Computed values

At the HSE06 hybrid DFT level, orthorhombic As$_{2}$Cs$_{2}$Ni [No. 63] shows a calculated direct gap E$_{g}$^dir of 1.94 eV.
At the DFT (PBE) level, orthorhombic B$_{4}$Ta$_{2}$W [No. 71] shows a magnetic moment of 0.00 μ_B/atom.
At the DFT-LDA level, tetragonal NPbTi$_{6}$Tl [No. 99] shows a crystallographic density D$_{x}$ of 8.52 g/cm^3 and a DOS at the Fermi level of 1.25 per eV per atom.
At the evGW0 from PBE level, elpasolite Rb2NaAlF6 [Fm-3m] shows a minimum vertical QP gap in eigenvalue-only self-consistent GW with fixed W (evGW0) of 12.60 eV.
According to DFT (PBE), tetragonal NdRu2Ge2 [I4/mmm, tetragonal] has a crystallographic density D$_{x}$ of 8.78 g/cm^3, an energy above the lowest-energy combination of other phases of -91 meV atom⁻¹ and a DOS at the Fermi level of 0.50 per eV per atom.
According to HSE06 with spin-orbit coupling, rhombohedral As$_{2}$Au$_{3}$Cs$_{3}$ [No. 166] has a difference between the direct and fundamental band gaps (HSE06+SOC) of 0.07 eV and a SOC-induced band gap narrowing (HSE06) of 0.10 eV.
According to r2SCAN meta-GGA, hexagonal Co$_{4}$NiRh [No. 174] has a ΔE$_{f}$ of 0.00 eV per atom.
At the DFT (PBE) level, cubic Ba$_{2}$O$_{6}$Xe [No. 225] shows a crystallographic density D$_{x}$ of 5.60 g/cm^3 and an atomization energy per atom of 3.53 eV per atom.
At the r2SCAN meta-GGA level, tetragonal NaPZn [No. 129] shows a ΔE$_{f}$ of -0.54 eV per atom.
According to r²SCAN+rVV10, triclinic Cl$_{2}$Se$_{2}$Ta [No. 2] has a volume per atom of 23.6 Å³/atom.
According to PBEsol+DMFT at 600 K, paramagnetic, Sr3Fe2O5Br2 [I4/mmm] (double counting: following, kelvin: 600) has a PM-phase electronic gap within DMFT of 2.6 eV, a largest long-time local moment (z component, paramagnetic DMFT) of 4.6 μ_B and a maximum DMFT instantaneous local moment √⟨m_z²⟩ of 4.67 μ_B.
According to r2SCAN meta-GGA, tetragonal AlMnSi [No. 129] has a magnetic moment of 0.71 μ_B/atom.
At the r2SCAN meta-GGA level, rhombohedral C$_{2}$CoNaO$_{6}$ [No. 146] shows a ΔE$_{f}$ of -1.51 eV per atom.
At the r2SCAN meta-GGA level, Eu2Pd2Cd [Immm] shows an incompressibility of 63 GPa.
According to HSE06 hybrid DFT, vacancy-ordered layered perovskite caesium bismuth bromide has a calculated direct gap E$_{g}$^dir of 3.15 eV. Experiment gives it a band gap of 2.5 eV.
According to r²SCAN+U, Mn2TaMoO6 [P21/c] has a largest local moment of 4.18 μ_B, a saturation magnetization of 0.72 T and a FM stabilisation energy against the most favourable competing order of -56 meV per magnetic atom.
At the r2SCAN meta-GGA level, orthorhombic AlCuSc [No. 38] shows a magnetic moment of 0.00 μ_B/atom.
According to r2SCAN meta-GGA, HfSn2O6 [P-31m] has a volume per atom of 12.1 Å³/atom.
At the HSE06 hybrid DFT level, rhombohedral La$_{2}$O$_{6}$ScY [No. 146] shows a calculated energy band gap of 6.02 eV.
According to r2SCAN meta-GGA, monoclinic K$_{3}$LiO$_{4}$Si [No. 5] has a volume per atom of 15.9 Å³/atom. When K3LiO4Si (P21/c) is measured, the volume is 15.41 Å³/atom (diffraction).
According to r²SCAN+rVV10, rhombohedral BaHgS$_{2}$ [No. 166] has a ΔE$_{f}$ of -1.27 eV per atom.
At the r2SCAN meta-GGA level, CeRuTl [P4/nmm] shows a magnetic moment of 0.00 μ_B/atom.
According to r2SCAN meta-GGA, Cs2TlAsCl6 [Fm-3m] has a volume per atom of 33.2 Å³/atom.
At the r²SCAN+rVV10 level, orthorhombic O$_{3}$PbRb$_{2}$ [No. 36] shows a magnetic moment of 0.00 μ_B/atom.